- cubic CoAuMnGe (space group F-43m, no. 216): DFT (LDA) atomic volume 13 Å3/atom
- monoclinic K<sub>2</sub>GeBr<sub>3</sub>Cl<sub>2</sub>I (space group Cm, no. 8): DFT-PBEsol atomic volume 31 Å3/atom
- orthorhombic Ta<sub>5</sub>WNb<sub>2</sub> (space group Imm2, no. 44): DFT-PBEsol atomic volume 17 Å3/atom
- V5OsSi2 (space group P-4m2): DFT (r2SCAN) atomic volume 13 Å3/atom
- half-Heusler NiDySb: DFT-PBEsol atomic volume 21 Å3/atom; vs lab value: volume 20.92 Å³/atom (diffraction)
- orthorhombic Cu<sub>7</sub>Pt<sub>3</sub> (space group Amm2, no. 38): DFT-PBEsol atomic volume 13 Å3/atom
- tetragonal ordered PbS<sub>0.25</sub>Te<sub>0.75</sub> (space group P4/mmm, no. 123), -1% [001] uniaxial strain: DFT (r2SCAN) atomic volume 33 Å3/atom
- monoclinic indium niobate, (001) plane strained biaxially by +2%: DFT-PBEsol atomic volume 12 Å3/atom; vs lab value: unstrained InNbO4 (P2/c): volume 11.96 Å³/atom (diffraction)
- monoclinic SnIrSe<sub>4</sub> (space group P2/m, no. 10): rev-vdW-DF2 atomic volume 23 Å3/atom
- orthorhombic ordered Cd<sub>0.6</sub>Hg<sub>0.4</sub>Te (space group Imm2, no. 44): PET-OMAD-S (machine-learned potential) atomic volume 34 Å3/atom
- tetragonal Al<sub>4</sub>NiRhRu<sub>2</sub> (space group P4mm, no. 99): PET-OMat-S (machine-learned potential) atomic volume 13 Å3/atom
- delafossite ScCuO2 (space group R-3m), +3% biaxial strain in the (0001) plane: CHGNet 0.3.0 (machine-learned potential) atomic volume 14 Å3/atom; vs lab value: unstrained ScCuO2 (R-3m): volume 12.75 Å³/atom (diffraction)
- Sr3N2 (space group C2/m), -1.5% uniaxial strain along [100]: PET-OMat-S (machine-learned potential) atomic volume 22 Å3/atom
- orthorhombic Sn<sub>2</sub>Cs<sub>4</sub>Cl<sub>4</sub>IBr<sub>3</sub> (space group Amm2, no. 38): MACE-MPA-0 (machine-learned potential) atomic volume 43 Å3/atom
- tetragonal NiNb (space group P4/mmm, no. 123): r²SCAN-L atomic volume 14 Å3/atom
- tetragonal NiY<sub>5</sub>Se<sub>4</sub> (space group I4/m, no. 87): r²SCAN+rVV10 atomic volume 24 Å3/atom
- InTe (space group Fm-3m), +2.4% uniaxial strain along [111]: DFT-PBEsol atomic volume 29 Å3/atom; vs lab value: unstrained InTe (Fm-3m): volume 29.22 Å³/atom (diffraction)
- BaIrF6 (space group R-3m): DFT (r2SCAN) atomic volume 15 Å3/atom; vs lab value: BaIrF6 (R-3): volume 14.38 Å³/atom (293 K, diffraction)
- CuAu-ordered copper indium sulfide (space group P-4m2, no. 115), +0.5% [110] uniaxial strain: DFT-PBEsol atomic volume 21 Å3/atom; vs lab value: unstrained CuInS2 (I-42d): volume 21.20 Å³/atom (diffraction)
- orthorhombic SnIn<sub>2</sub>Ni<sub>6</sub>Sb (space group Pmm2, no. 25): PET-OMat-S (machine-learned potential) atomic volume 16 Å3/atom
- monoclinic Ni<sub>3</sub>Ir<sub>8</sub> (space group C2/m, no. 12), -0.75% [001] uniaxial strain: PET-OMat-S (machine-learned potential) atomic volume 14 Å3/atom
- Ti6In2N (space group P-3m1): SOGGA atomic volume 16 Å3/atom
- hexagonal Ru<sub>3</sub>Ge (space group P6<sub>3</sub>/mmc, no. 194): DFT (LDA) atomic volume 13 Å3/atom
- C18H18Cl2N2O2 (space group P-1): r²SCAN+D3(BJ) atomic volume 10 Å3/atom; vs lab value: volume 10.47 Å³/atom (295 K, diffraction)
- VIr (space group Pm-3m): DFT (LDA) (remark: doubtful) atomic volume 13 Å3/atom; vs lab value: VIr (P4/mmm): volume 13.79 Å³/atom (diffraction)
- NiCo6In (space group P4/mmm): MACE-MPA-0 (machine-learned potential) atomic volume 12 Å3/atom
- monoclinic Ga<sub>2</sub>STe<sub>2</sub> (space group C2/m, no. 12): r²SCAN+D3(BJ) atomic volume 30 Å3/atom
- Mg3P2 (space group C2/m): DFT-PBEsol atomic volume 20 Å3/atom; vs lab value: Mg3P2 (Pn-3m): volume 20.75 Å³/atom (diffraction)
- monoclinic ordered GaTe<sub>0.625</sub>Se<sub>0.375</sub> (space group Pm, no. 6), ordered Pm structure with 47% unlike-atom pairs: HSE06+D3 (remark: doubtful: the cell may not be fully relaxed) atomic volume 28 Å3/atom
- tetragonal Ag<sub>5</sub>Mg<sub>4</sub>Sr (space group P4/mmm, no. 123): PET-OMat-S (machine-learned potential) atomic volume 21 Å3/atom
- triclinic RuW<sub>3</sub>S<sub>4</sub> (space group P-1, no. 2): MACE-MPA-0 (machine-learned potential) atomic volume 16 Å3/atom
- cubic Zn<sub>4</sub>NbCr (space group F-43m, no. 216): DFT-PBEsol atomic volume 14 Å3/atom